BaAg2S2 (P-3m1): theory against experiment

Lattice constant c
- calculated, PBEsol: 7.14 Å
- calculated, HSE06: 7.235 Å
- calculated, r2SCAN: 7.238 Å
- calculated, PBE: 7.272 Å
- measured: 7.194 Å (diffraction)

Volume
- calculated, r2SCAN: 24.11 Å³/atom
- calculated, r²SCAN+rVV10: 23.64 Å³/atom
- calculated, PBEsol: 22.98 Å³/atom
- calculated, HSEsol: 23.15 Å³/atom
- calculated, HSE06: 24.23 Å³/atom
- calculated, MACE-MPA-0 (machine-learned potential): 24.79 Å³/atom
- calculated, HSE12: 24.22 Å³/atom
- calculated, optB86b-vdW: 23.57 Å³/atom
- calculated, PET-OMAD-S (machine-learned potential): 22.93 Å³/atom
- calculated, PBE: 24.51 Å³/atom
- calculated, LDA: 22.19 Å³/atom
- calculated, SevenNet-0 (machine-learned potential): 24.69 Å³/atom
- calculated, WC: 23.22 Å³/atom
- calculated, PBE+D3: 23.93 Å³/atom
- measured: 23.97 Å³/atom (diffraction)

Lattice constant a
- calculated, PBEsol: 4.311 Å
- calculated, PBE: 4.417 Å
- calculated, HSE06: 4.397 Å
- calculated, r2SCAN: 4.381 Å
- measured: 4.386 Å (X-ray diffraction)